Calculated properties

DFT (PBEsol) gives Rh2CoAl3 [P4/mmm] a ΔHf of -0.93 eV atom⁻¹.
BLYP predicts that Na2Fe2OSe2 [I4/mmm, #139] (up-down-up-down spin configuration) has a total magnetic moment per atom of 0.00 μB per atom.
GFN1-xTB (tight binding) gives moissanite-6H (silicon carbide) a calculated electronic band gap of 2.27 eV. Measurements on it find a band gap of 3.0 eV (6H, 300 K).
OFR2 predicts that MoV2N [P4/nmm, #129] has an atomic volume of 11.5 Å^3/atom.
PET-OMat-S (machine-learned potential) predicts that CaAuHg3 [I4mm] has a ΔHf of -0.31 eV atom⁻¹.
MS-PBEl gives CoPt3 [I4/mmm, #139] a total magnetic moment per atom of 0.59 μB per atom. Experimentally, Co0.25Pt0.75 (Pm-3m) has a saturation moment per atom of 0.61 μB.
HSE06+BSE predicts that CS2 [P42/mnm] (at 0.5 GPa) has an Eb (lowest direct exciton) of 2.322 eV and an optical gap (lowest bright exciton) of 3.146 eV.
r2SCAN+SOC predicts that MgTiRh4Zn2 [P4/mmm] (P4/mmm order with 67% unlike pairs) has an average DOS within approximately ±0.4 eV of the Fermi level of 0.388 states/eV per atom.
PET-OMat-S (machine-learned potential) gives InGaSTe [Ima2, #46] an atomic volume of 29.3 Å^3/atom.
r2SCAN-L gives C5H8O3S2 [P21/c] a calculated Eg^dir of 3.118 eV.
optB86b-vdW+U predicts that LuSnO [P4/nmm, #129] has a calculated electronic band gap of 0.00 eV.
r2SCAN+D3(BJ) predicts that AgH4WNS4 [I-4, #82] has a ΔHf of -0.48 eV atom⁻¹.
HISS predicts that alpha-cobalt [P6_3/mmc, #194] has a calculated electronic band gap of 0.00 eV. Experiment gives it a band gap of 0 eV (a metal, no gap).
DFT (PBEsol) gives an isolated sheet of PbFI a calculated electronic band gap of 2.27 eV.
r2SCAN meta-GGA gives Li2TlAsI6 [R-3, #148] (remark: without LO-TO splitting) a highest optical phonon frequency at Γ of 239 cm-1.
r2SCAN+rVV10 gives CuSb2Se6 [C2/m] an average DOS within approximately ±0.2 eV of the Fermi level of 0.495 states/eV per atom.
r2SCAN meta-GGA predicts that Na2MnF6 [P-31m, #162] (opposite spins on successive (0001) layers) has a maximum local spin moment of 2.575 μ_B and an energy relative to the FM-initialized state of -0.34 meV per Mn atom.
HSE06 hybrid DFT predicts that NaLiBeGeSe4 [I-4, #82] (-1% uniaxial strain parallel to [001]) has a calculated Eg^dir of 3.449 eV, a reciprocal of the direction-averaged inverse hole effective mass of 0.616 mₑ, a strain energy per atom of 0.130 meV per atom and a uniaxial stress σ (positive in tension) of -0.163 GPa.
r2SCAN meta-GGA predicts that YFeIrSi2 [I-4m2, #119] (biaxially strained by +1% in the (001) plane) has a lattice parameter along the a axis of 4.059 Å, a lattice constant c of 9.621 Å, a theoretical density of 8.236 g cm⁻³, a mean nearest-neighbor separation of 2.496 Å, a smallest first-neighbour distance of yttrium of 3.129 Å and a longest Y–neighbour distance in the first coordination sphere of 3.147 Å.
r2SCAN meta-GGA predicts that Ni3AuAl2 [P6/mmm, #191] has a theoretical density of 8.190 g cm⁻³, a mean nearest-neighbor separation of 2.457 Å, a lattice parameter along the a axis of 5.048 Å, a lattice constant c of 3.923 Å and a mean distance d_avg of the 9 nearest atoms from the Al site of 2.601 Å.
HSE03 gives Ti2Rh2Co2ZnAl [P4mm] a calculated electronic band gap of 0.00 eV.
BLYP predicts that Ba2Cu2BiAs [P-6m2] (at 0.5 GPa) has an average DOS within approximately ±0.4 eV of the Fermi level of 0.184 states/eV per atom.
DFT (PBEsol) gives VAu [P2_1/m, #11] a ΔHf of -0.02 eV atom⁻¹.
PBEsol+SOC predicts that Mn2Pd4InSn [R-3m, #166] (moments aligned ferromagnetically) has a calculated electronic band gap of 0.00 eV.